## Fe6NiPtN2 (P4/mmm), P4/mmm order with 67% unlike pairs
r2SCAN results
net magnetic moment: 1.77 μB per atom

## triple perovskite Ba$_{3}$NiNb$_{2}$O$_{9}$, under uniaxial strain of -0.75% in the [11$\bar{2}$0] direction
PBEsol results
net magnetic moment: 0.13 μB per atom
experiment: unstrained Ba3NiNb2O9 (P-3m1): saturation moment per atom = 0.1467 μB (polycrystal, in a saturating field, 1.4 K, high-field DC magnetization)

## FeB$_{2}$ (P6/mmm, No. 191)
AM05 results
net magnetic moment: 0.20 μB per atom

## rambergite (MnS), under an applied pressure of 1 GPa
BLYP results
remark: not the ground state
net magnetic moment: 2.49 μB per atom

## C$_{6}$H$_{18}$Cr$_{2}$N$_{12}$ (R$\bar{3}$, No. 148), under uniaxial strain of +0.8% in the [1$\bar{1}$00] direction
rVV10 results
net magnetic moment: 0.16 μB per atom

## Rb$_{2}$CrCl$_{2}$Br$_{2}$ (I4/mmm, No. 139), ↑↓↑↓ spin stacking of (001) planes
MVS results
net magnetic moment: 0.00 μB per atom

## Tl2MnNiF7 (Imma)
PBE+U results
net magnetic moment: 0.18 μB per atom

## Sr2FeZnO6 (Fm-3m)
SCAN results
net magnetic moment: 0.40 μB per atom